Simulation summary

With PBEsol, we obtain for LaLuNi4Ga2 [P-6m2] an atomic volume of 16 Å³ per atom. With PBEsol, we obtain for As5Ga2InY2 [I4mm, #107] an atomic volume of 22 Å³ per atom. Calculations on LiVC2O6 [R-3] with PET-OMat-S (machine-learned potential) yield an atomic volume of 10 Å³ per atom. In the lab, C2H6Zn (P21/c) shows a volume of 10.61 Å³/atom (150 K, diffraction). Calculations on C2H6Zn [P21/c, #14] with r2SCAN+D3(BJ) yield an atomic volume of 9 Å³ per atom. Calculations on Ga4MnPt5 [P4/mmm, #123] with BEEF-vdW yield an atomic volume of 16 Å³ per atom. With AM05, we obtain for AlBiInP [P3m1, #156] an atomic volume of 29 Å³ per atom. With r2SCAN+D3(BJ), we obtain for Zr2Sn3S6Se4 [P3m1] an atomic volume of 24 Å³ per atom. With PET-OMat-S (machine-learned potential), we obtain for In4N2AsSb [P-4m2] an atomic volume of 23 Å³ per atom. Calculations on ZrS2 (zirconium(IV) sulfide) [P63mc, #186] (biaxially strained by +1% in the (0001) plane) with HSE06+D3 yield an atomic volume of 24 Å³ per atom. With r²SCAN, we obtain for Mo2N2SiW [P4mm, #99] an atomic volume of 12 Å³ per atom. With r²SCAN, we obtain for CGaNbZr [P-6m2, #187] (ordered, space group P-6m2, 0% unlike pairs) an atomic volume of 16 Å³ per atom. With vdW-DF-C09, we obtain for GaSTeTl [P3m1, #156] an atomic volume of 29 Å³ per atom. Calculations on HfZrC2 [P-3m1] with PBEsol yield an atomic volume of 12 Å³ per atom. With r2SCAN+D3(BJ), we obtain for ordered WSTe0.75Se0.25 [Cm, #8] (uniaxial [010] strain of -2.4%) an atomic volume of 21 Å³ per atom. Calculations on CF3I3Sn [C2/m, #12] with rVV10 yield an atomic volume of 30 Å³ per atom. Calculations on Al10TiW [P312, #149] (biaxially strained by +1.5% in the (0001) plane) with EAM (force field) yield an atomic volume of 17 Å³ per atom. With MACE-MPA-0 (machine-learned potential), we obtain for Cr3GaN [Cmcm] an atomic volume of 11 Å³ per atom. Calculations on Co2Se [Cmcm, #63] with rev-vdW-DF2 yield an atomic volume of 15 Å³ per atom. With r2SCAN+SOC, we obtain for Ca2MgCu4Ga3 [P-4m2] an atomic volume of 18 Å³ per atom. Calculations on CoMoRu2 [Pmm2, #25] with r²SCAN yield an atomic volume of 13 Å³ per atom. With PBEsol, we obtain for ordered Cd0.75Hg0.25S0.75Se0.25 [Amm2, #38] an atomic volume of 26 Å³ per atom. With PBEsol, we obtain for PbGeSi [P-3m1] (-2.4% biaxial strain in the (0001) plane) an atomic volume of 26 Å³ per atom. Calculations on CCr2Si2Y2 [C2/m, #12] with PET-OMat-S (machine-learned potential) yield an atomic volume of 16 Å³ per atom. Calculations on Ir2Ti [Fd-3m, #227] with HSE06 yield an atomic volume of 16 Å³ per atom. Calculations on BiKNb2O6 [I-42m, #121] with vdW-DF-C09 yield an atomic volume of 13 Å³ per atom. With SevenNet-l3i5 (machine-learned potential), we obtain for ordered ZnS0.75Se0.25 [P3m1, #156] an atomic volume of 21 Å³ per atom. Experimentally, unstrained TeO2 (Pbca) has a volume of 15.36 Å³/atom (diffraction). With r2SCAN+D3(BJ), we obtain for tellurite (tellurium(IV) oxide) (biaxially strained by -4.5% in the (001) plane) an atomic volume of 14 Å³ per atom. With r²SCAN, we obtain for Al6O12Pb4Te [I-43m, #217] an atomic volume of 18 Å³ per atom. Calculations on CGaRe2 [P63/mmc, #194] with CHGNet 0.3.0 (machine-learned potential) yield an atomic volume of 13 Å³ per atom. With HSE06, we obtain for K2N2Ti [P-3m1, #164] (biaxially strained by -2.4% in the (0001) plane) an atomic volume of 18 Å³ per atom. With r²SCAN, we obtain for BiO2S3SbSr2 [P1, #1] an atomic volume of 22 Å³ per atom. With r²SCAN, we obtain for WPd4 [I4/m] an atomic volume of 15 Å³ per atom.